DFT results

We ran PBEsol on TaNbIr2 (space group P4/mmm) and found that its calculated electronic band gap is 0.0 eV.

We ran WC on GaP (space group P63/mmc) and found that its calculated electronic band gap is 0.0 eV. When GaP (F-43m) is measured, the band gap is 2.24 eV (p-type).

When α-Ga2O3 (space group R-3c) (+1.6% biaxial strain in the (0001) plane) is calculated with RPBE, the calculated electronic band gap is 2.6 eV. Measurements on unstrained Ga2O3 (α, corundum, R-3c) find a band gap of 5.1 eV.

When zinc-blende TiC (space group F-43m) is calculated with HSE06, the calculated electronic band gap is 1.1 eV.

When moissanite-6H (CSi) (initial structure: P63mc, variant 2) is calculated with mBJ, the calculated electronic band gap is 3.0 eV. In experiments on it, the band gap is 3.0 eV (6H, 300 K, indirect).

When C3Ge2Si4Zr (space group R3m) (under 9 GPa) is calculated with LDA, the calculated electronic band gap is 0.0 eV.

When C4TaTi6V (space group Cm) (under 6 GPa) is calculated with PBEsol, the calculated electronic band gap is 0.0 eV.

When ordered Cd0.875Zn0.125S (space group P3m1) ((11-20) biaxial strain, ε = -0.8%) is calculated with PBEsol, the calculated electronic band gap is 1.1 eV.

We ran PBEsol0 on B2NP (space group Cmm2) (at 2 GPa) and found that its calculated electronic band gap is 1.6 eV.

We ran PBE on GeNiPt5Si5 (space group Pm) and found that its calculated electronic band gap is 0.0 eV.

We ran HSE06@PBE on ordered In0.5Ga0.5Se (space group R3m) and found that its calculated electronic band gap is 1.0 eV.

When KInS2 (space group R-3m) (+1.5% biaxial strain in the (0001) plane, other dimensions held) is calculated with HSE06@PBE, the calculated electronic band gap is 2.8 eV.

We ran SCAN on Mo2S2SeTe (space group P3m1) ([0001] axis strained by +2%, remaining dimensions unchanged) and found that its calculated electronic band gap is 0.3 eV.

We ran GW (G0W0@PBE) on GeSi3 (space group P-4m2) (-1% biaxial strain in the (100) plane) and found that its calculated electronic band gap is 0.8 eV.

When CdMgSe2Te2Zn2 (space group Cmm2) is calculated with HSE06@PBE, the calculated electronic band gap is 1.7 eV.

We ran mBJ on CdMgO6Zn4 (space group Cm) (under uniaxial strain of -0.8% in the [010] direction) and found that its calculated electronic band gap is 2.5 eV.

We ran GW (G0W0@PBE) on ordered In0.5Al0.5N (space group Pmn21) (under 6 GPa) and found that its calculated electronic band gap is 2.0 eV. In the lab, In0.5Al0.5N (alloy, wurtzite, P63mc) shows an optical gap of 2.56 eV (film, sputtered on sapphire, degenerate n-type 10^20-10^21 cm-3, Burstein-Moss shifted).

We ran HSE03 on KLaO6Sn2 (space group P4/mmm) ((110) biaxial strain, ε = +2%) and found that its calculated electronic band gap is 2.0 eV.

We ran WC on LuAlO3 (space group R3c) and found that its calculated electronic band gap is 5.0 eV.

We ran LAK on GaO3Sc (space group P63/mmc) and found that its calculated electronic band gap is 3.8 eV.

We ran PBE on O10SbTa3 (space group Pm) (under uniaxial strain of +1.5% in the [010] direction) and found that its calculated electronic band gap is 0.9 eV.

We ran HSE06 on SSe2Zn3 (space group Immm) and found that its calculated electronic band gap is 0.0 eV.

We ran PBE on NiCoPd (space group I4mm) and found that its calculated electronic band gap is 0.0 eV.

We ran LDA on CoRuSi2V2 (space group R-3m) and found that its calculated electronic band gap is 0.0 eV.

We ran HSE06 on CaCdGeP2 (space group P63mc) ([11-20] axis strained by +2%, remaining dimensions unchanged) and found that its calculated electronic band gap is 0.4 eV.

When CoCuP2Y (space group I-4m2) is calculated with LDA, the calculated electronic band gap is 0.0 eV.

We ran GFN1-xTB (tight binding) on AlB6N6P (space group Fmm2) and found that its calculated electronic band gap is 0.0 eV.

When Si4Ti3W (space group Pmm2) (under uniaxial strain of -0.5% in the [001] direction) is calculated with r2SCAN, the calculated electronic band gap is 0.0 eV.

We ran HSE06@PBE on spinel Hf3N4 and found that its calculated electronic band gap is 2.0 eV. In experiments on Hf3N4 (I-43d), the band gap is 1.8 eV (at an unstated temperature, by x-ray absorption and emission).

We ran HSE06 on a sheet of GaTe (+0.8% biaxial strain in its plane) and found that its calculated electronic band gap is 2.0 eV.

When LiYPCl (space group R3m) (+2.25% biaxial strain in the (0001) plane) is calculated with GW (G0W0@PBE), the calculated electronic band gap is 3.0 eV.

When Pt2Ru3 (space group P-3m1) is calculated with r2SCAN, the calculated electronic band gap is 0.0 eV.